DFT results

Crystal & Space group & Method & Formation energy [eV/atom] & measured \\
\hline
PdPb2 & Fm-3m & PBE & -0.2 & - \\
zinc peroxide (ZnO$_{2}$) & Pa-3, No. 205 & r2SCAN & -0.9 & formation enthalpy -300 kJ/mol \\
Pd$_{4}$ZnAl$_{3}$ & P4/mmm, No. 123 & r2SCAN & -0.8 & - \\
Re3Be2Al & P4/mmm & r2SCAN & 0.1 & - \\
La$_{2}$SnSe$_{4}$ & I2$_{1}$2$_{1}$2$_{1}$, No. 24 & r2SCAN+rVV10 & -1.8 & - \\
Th$_{3}$CdN & Pm-3m, No. 221 & r2SCAN & -0.7 & - \\
Li$_{2}$PbZrF$_{8}$ & I-4, No. 82 & r2SCAN & -3.4 & - \\
Pd5AgP & P4/mmm & r2SCAN & -0.3 & - \\
AgNbCl$_{6}$ & P312, No. 149 & r2SCAN+rVV10 & -1.3 & - \\
Dy$_{4}$Pd$_{5}$Bi$_{4}$ & P-43m, No. 215 & r2SCAN & -0.9 & - \\
LaCrO₃ & No. 167 & r2SCAN+U+rVV10 & -3.2 & LaCrO3 (Pnma): formation enthalpy -3.184 eV/atom (298.15 K, from solid-state cell emf measured at 875-1175 K) \\
iodic acid (HIO$_{3}$) & P2$_{1}$2$_{1}$2$_{1}$, No. 19 & r2SCAN+D4 & -0.5 & formation enthalpy -56.77 kcal/mol, or -0.4924 eV/atom (298 K) \\
Ti3O & P-31c & r2SCAN+rVV10 & -1.6 & - \\
cesium tetrathiomolybdate (Cs$_{2}$MoS$_{4}$) & Pnma, No. 62 & r2SCAN+rVV10 & -1.2 & - \\
BaPt$_{3}$P$_{4}$ & P6/mmm, No. 191 & r2SCAN & -0.7 & - \\
ZrSi2-type hafnium disilicide & - & r2SCAN & -0.6 & - \\